First-principles data

Formula; Space group; Case; expt.; Theory; Remark; Result
trigonal ordered InSe0.75S0.25; P3m1; +0.5% uniaxial strain along [1-100]; -; PBE+D3(BJ); -; theoretical direct band gap 0.367 eV
EuH2; Pnma; -; a = 6.261, b = 3.81, c = 7.224 Å (powder X-ray diffraction, on the paper's own axes); DFT (PBEsol); -; "cell length a 5.932 angstrom; unit-cell parameter b 3.628 angstrom; unit-cell parameter c 6.902 angstrom; volumetric mass density 6.886 g/cm^3; average nearest-neighbor distance 2.345 angstrom; minimum pair distance r_min around Eu sites 2.285 angstrom"
In2SbBr; P-6m2; -; -; DFT-LDA; -; density of electronic states g(E) within roughly 0.2 eV on either side of the Fermi level 0.298 states/eV per atom
hexagonal TaInS2; P6_3/mmc; -; -; PET-MAD-S 1.6 (machine-learned potential); without LO-TO splitting; highest phonon wavenumber at q = 0 (without LO–TO splitting) 372 cm-1
Al4PAs3; Amm2; -; -; DFT-LDA; -; "aggregate compressional wave velocity VP 6.277 km/s; vt (polycrystal) 3.573 km/s; elastic-constant Debye temperature TD 423.8 K"
hexagonal Pt2Si (diplatinum silicide); P6_3/mmc; at 6 GPa; -; DFT (r2SCAN); -; density of electronic states g(E) within roughly 0.2 eV on either side of the Fermi level 0.366 states/eV per atom
orthorhombic ordered Sn0.5Ge0.5; Pmma; at 6 GPa; -; GFN1-xTB (tight binding); -; volume 26.2 Å³ per atom
trigonal LuF3 (lutetium trifluoride); P-3m1; at 8 GPa; -; r2SCAN+D4; -; volume 12.3 Å³ per atom
tetragonal AuMnSb; I-4m2; -; -; WC; -; total magnetic moment per atom 0.00 μB per atom
orthorhombic W5Nb; Cmmm; -; -; PET-OMat-S (machine-learned potential); -; bulk elastic modulus 272 GPa
TiMoS2Te2; P-6m2; +1.5% biaxial strain in the (0001) plane; -; DFT-LDA; -; total magnetic moment per atom 0.00 μB per atom
orthorhombic AuPb2Si2; Aea2; -; -; RPBE; doubtful; density of electronic states g(E) within roughly 0.2 eV on either side of the Fermi level 0.422 states/eV per atom